Crystal & Symmetry & Functional & Remark & Formation energy from the elements [eV/atom] & observed \\
\hline
HgCd$_{3}$SeTe$_{3}$ & Cm, monoclinic & DFT-r2SCAN & - & -0.49 & - \\
Zn$_{3}$Si$_{2}$GeP$_{6}$ & P31m, trigonal & TPSS & doubtful: it includes the strain energy of another functional's geometry & -0.14 & - \\
Zn$_{3}$CdMg$_{2}$O$_{6}$ & Cm, monoclinic & DFT-PBEsol & - & -1.77 & - \\
MgCaS$_{2}$ & R-3m, rhombohedral & DFT-PBE & - & -1.78 & - \\
HfTiCN & P4/mmm, tetragonal & DFT-PBEsol & doubtful: it includes the strain energy of another functional's geometry & -1.43 & - \\
AlGaAsP & Pm, monoclinic & DFT-PBEsol & - & -0.42 & - \\
MoSnS$_{4}$ & P-6m2, hexagonal & rVV10 & - & -0.49 & - \\
Sn3GeI8 & R-3m & rVV10 & - & -0.84 & - \\
Pb$_{3}$SiGe$_{4}$ & P-43m, cubic & AM05 & - & 0.25 & - \\
CrMnAlSb & P21 & PET-OMat-S (machine-learned potential) & - & 0.08 & - \\
Fe4Ni & I4/m & DFT-PBEsol & - & 0.04 & - \\
Pd3PtGe4 & Pm & SevenNet-0 (machine-learned potential) & - & -0.47 & - \\
ZrTiGeSi3 & C2 & DFT (LDA) & - & -0.60 & - \\
C49-titanium disilicide & - & DFT-PBEsol & - & -0.66 & TiSi2 (Fddd): formation enthalpy -160 kJ/mol (mass spectrometry) \\
VNbN$_{2}$ & P-6, hexagonal & DFT-PBE & doubtful: it includes the strain energy of another functional's geometry & -1.09 & - \\
Mo$_{3}$TaW$_{4}$ & Pm, monoclinic & DFT-r2SCAN & - & 0.08 & - \\
WTaN$_{2}$ & P-6m2, hexagonal & DFT-PBEsol & - & -0.79 & - \\
In$_{10}$SbP$_{3}$As$_{6}$ & P1, triclinic & rSCAN & doubtful: it includes the strain energy of another functional's geometry & -0.35 & - \\
InSc$_{4}$N$_{5}$ & Immm, orthorhombic & DFT (LDA) & doubtful: it includes the strain energy of another functional's geometry & -1.82 & - \\
MgZnHf4N6I2 & I4/mmm & r2SCAN+SOC & doubtful: it includes the strain energy of another functional's geometry & -1.27 & - \\
G-phase Ni$_{16}$Ti$_{6}$Ge$_{7}$ & - & AM05 & doubtful: it includes the strain energy of another functional's geometry & -0.56 & - \\
ZnMgO$_{2}$ & R-3m, rhombohedral & DFT-r2SCAN & - & -2.25 & - \\
alpha-PbO2-type SnO2 & Pbcn & DFT (LDA) & - & -1.92 & SnO2 (tetragonal, P42/mnm): formation enthalpy -577.63 kJ/mol (298 K) \\
Sc6YGa3N10 & Amm2 & vdW-DF-C09 & doubtful: it includes the strain energy of another functional's geometry & -1.78 & - \\